Simulation summary

TaVMo₂ [C2/m]
functional: WC
calculated VBM–CBM gap: 0.0 eV

Li₄NCl [R3̄m]
functional: DFT-PBEsol
cell parameter a: 3.612 Å
unit-cell edge length c: 19.63 Å
calculated density: 1.735 g/cm³
average nearest-neighbour interatomic distance: 2.066 Å
minimum distance from N to its nearest neighbors: 1.902 Å
longest center-to-vertex distance in the N coordination polyhedron: 2.098 Å
expt.: a = 3.661, c = 19.743 Å (powder X-ray diffraction)

SeP2O6F2 [P-3]
functional: r2SCAN+D3(BJ)
remark: doubtful
electron effective mass m*: 3.59 m_e

NaAlSe₂ [C2]
functional: r2SCANh
calculated minimum direct band gap: 3.919 eV

VIn₂F₄ [I4/mmm]
functional: DFT (LDA)
net spin moment: 0.3 Bohr magnetons per atom

BaFe2C2 [I4/mmm], +3% biaxial strain in the (001) plane, other dimensions held
functional: DFT (r2SCAN)
average nearest-neighbour interatomic distance: 2.208 Å
minimum distance from Fe to its nearest neighbors: 1.930 Å
longest center-to-vertex distance in the Fe coordination polyhedron: 1.930 Å

Li3CeBi2 [P-3m1], -1.5% biaxial strain in the (10-10) plane
functional: hybrid DFT (HSE06)
maximum spin magnetic moment on a single atom: 0.993 μB
strain energy: 4.156 meV per atom
mean in-plane normal stress in the tension-positive convention: -1.458 GPa

CaNi₂AgZn₂ [P3̄m1], lattice parameters set to CaAu₂AgZn₂ values
functional: AM05
N(E) within ~0.2 eV of EF: 0.579 states/eV per atom

Nb3In [Cmmm]
functional: HSEsol+SOC
N(E) within ~0.2 eV of EF: 0.757 states/eV per atom
avg. Fermi velocity vF: 4.972 10⁵ m/s

MoVSe₄ [P6̄m2]
functional: DFT (LDA)
remark: doubtful: it includes the strain energy of another functional's geometry
E_f: -0.7 eV/atom

Pt₅InGa [P4/mmm]
functional: TM
average volume per atom: 16 Å3/atom

MoNi [P2₁/m]
functional: DFT-PBEsol
remark: without LO-TO splitting
highest Γ-point phonon frequency: 281 cm-1

MgZn₂S₂Te [P3m1]
functional: TASK
calculated VBM–CBM gap: 1.9 eV

MgAlIn2 [I-4m2]
functional: TM
N(E) within ~0.2 eV of EF: 0.396 states/eV per atom
avg. Fermi velocity vF: 12.52 10⁵ m/s

Hf3NbN4 [I4/mmm]
functional: DFT (r2SCAN)
E_f: -1.7 eV/atom

Cd₄Se₃Te [Cm]
functional: MACE-MPA-0 (machine-learned potential)
lowest zone-centre optic mode frequency (negative when imaginary): 33.17 cm-1